Formula & Symmetry & System & measured & Theory & Result \\
\hline
Co6GeSi5 & Pmm2 & - & - & PBE+D2 & net moment 0.20 μB/atom \\
Nb2 Pd1 Si4 Ta1 & Pm & - & - & DFT (PBEsol) & mean distance from the Ta site to its 11 nearest neighbours 2.732 Å \\
P1 Se3 Ti1 & - & nanosheet & - & MACE-MPA-0 (machine-learned potential) & energy of formation -0.57 eV/atom \\
beta-CuCl & - & +2% axial strain in the [1-100] direction & unstrained CuCl (P63mc): volume 21.25 Å³/atom (diffraction) & PBE+D3(BJ) & volume 19.4 Å³/atom \\
Ga1 La2 O6 Ti1 & P4/mmm & at 5 GPa & - & hybrid DFT (HSE06) & largest spin moment on one atom 0.489 μB \\
rock-salt CdS & Fm-3m & - & CdS (F-43m): volume 24.81 Å³/atom (diffraction) & DFT (r2SCAN) & volume 20.4 Å³/atom \\
O6 Ti1 W1 Yb1 & P4mm & - & - & DFT (PBEsol) & density of states within about 0.2 eV of the Fermi level 0.776 states/eV per atom \\
VFe2Al & Fm-3m & - & - & DFT (LDA) & volume 11.0 Å³/atom \\
Cr3Ge2 & P-6m2 & - & - & DFT (r2SCAN) & elastic constant C33 365.1 GPa; elastic constant C44 62.64 GPa; Poisson's ratio (Hill average) 0.328; longitudinal speed of sound in a polycrystal 6.316 km/s; transverse speed of sound in a polycrystal 3.196 km/s; elastic Debye temperature 445.9 K \\
Pd1 Se2 & Pa-3 & - & - & DFT (r2SCAN) & density of states within about 0.4 eV of the Fermi level 0.540 states/eV per atom; shear modulus (Hill average) 15.34 GPa; Young's modulus (Hill average) 43.59 GPa; elastic constant C11 100.0 GPa; elastic constant C12 87.60 GPa; elastic constant C44 27.66 GPa \\
Al1 Ge2 S5 Sb1 & - & nanosheet & - & DFT (PBE) & calculated band gap 0.73 eV \\
Co3 Ge2 Si1 Zr3 & P-6 & - & - & SevenNet-0 (machine-learned potential) & volume 15.4 Å³/atom \\
tetragonal PbTiO3 & - & -1.5% axial strain in the [001] direction & - & DFT (PBEsol) & hole mass (harmonic mean over directions) 0.473 m_e; energy relative to the unstrained cell 0.165 meV/atom; uniaxial stress, positive in tension -0.238 GPa \\
β-InSe & P63/mmc & - & - & PBEsol+D3(BJ) & elastic constant C33 55.63 GPa; elastic constant C44 12.36 GPa; Poisson's ratio (Hill average) 0.281 \\
Mo1 Nb1 S4 & - & nanosheet & - & DFT (PBEsol) & mean distance to the nearest neighbour 2.410 Å; height between the outermost atoms 3.117 Å; lattice constant a 3.233 Å; lattice constant b 5.603 Å; mean distance from the S site to its 3 nearest neighbours 2.424 Å \\
C1 O3 Tl2 & P63/mcm & - & - & rSCAN & calculated band gap 0.86 eV \\